DFT results

## hexagonal Be<sub>2</sub>W (P6<sub>3</sub>/mmc)
r2SCAN results
modulus of elasticity in shear: 193 GPa
Young's modulus: 452 GPa

## monoclinic NiO<sub>3</sub>Pt (P2<sub>1</sub>/c)
r2SCAN results
modulus of elasticity in shear: 97 GPa
Young's modulus: 253 GPa

## rhombohedral Br<sub>8</sub>PbTl<sub>6</sub> (R-3)
r²SCAN+rVV10 results
modulus of elasticity in shear: 4 GPa
Young's modulus: 12 GPa

## rhombohedral K<sub>6</sub>Na<sub>6</sub>O<sub>6</sub>W (R-3)
r2SCAN results
modulus of elasticity in shear: 4 GPa
Young's modulus: 12 GPa

## trigonal BaLaTe<sub>3</sub>Th (P3m1)
r2SCAN results
modulus of elasticity in shear: 20 GPa
Young's modulus: 54 GPa

## cubic Co<sub>2</sub>InY (Fm-3m)
r2SCAN results
modulus of elasticity in shear: 56 GPa
Young's modulus: 136 GPa

## tetragonal GeHfO<sub>4</sub> (I4<sub>1</sub>/amd)
r2SCAN results
modulus of elasticity in shear: 96 GPa
Young's modulus: 251 GPa

## cubic spinel Ga<sub>2</sub>O<sub>4</sub>Zn
r2SCAN results
modulus of elasticity in shear: 87 GPa
Young's modulus: 228 GPa
lab value: Young's modulus 227 GPa (polycrystal)

## tetragonal H<sub>4</sub>O<sub>2</sub>SrY<sub>2</sub> (I4/mmm)
r2SCAN results
modulus of elasticity in shear: 45 GPa
Young's modulus: 112 GPa

## ZnAl2SiN4 (P21)
r2SCAN results
modulus of elasticity in shear: 128 GPa
Young's modulus: 321 GPa

## tetragonal Co<sub>8</sub>Ir (I4/mmm)
r2SCAN results
modulus of elasticity in shear: 104 GPa
Young's modulus: 269 GPa

## trigonal CuO (P3<sub>2</sub>21)
r²SCAN+U results
modulus of elasticity in shear: 47 GPa
Young's modulus: 128 GPa
lab value: CuO (C2/c): shear modulus 47 GPa (polycrystal, measured elastic data extrapolated to full density), Young's modulus 125 GPa (polycrystal, measured elastic data extrapolated to full density)

## rhombohedral HgO<sub>3</sub>Ti (R-3)
r²SCAN+rVV10 results
modulus of elasticity in shear: 23 GPa
Young's modulus: 65 GPa

## tetragonal AlGeTc (I4mm)
r2SCAN results
modulus of elasticity in shear: 150 GPa
Young's modulus: 356 GPa

## tetragonal Be<sub>2</sub>GeN<sub>4</sub>Si (I-4)
r²SCAN+rVV10 results
modulus of elasticity in shear: 171 GPa
Young's modulus: 409 GPa

## triclinic O<sub>11</sub>Sn<sub>4</sub>W (P-1)
PBEsol results
modulus of elasticity in shear: 79 GPa
Young's modulus: 202 GPa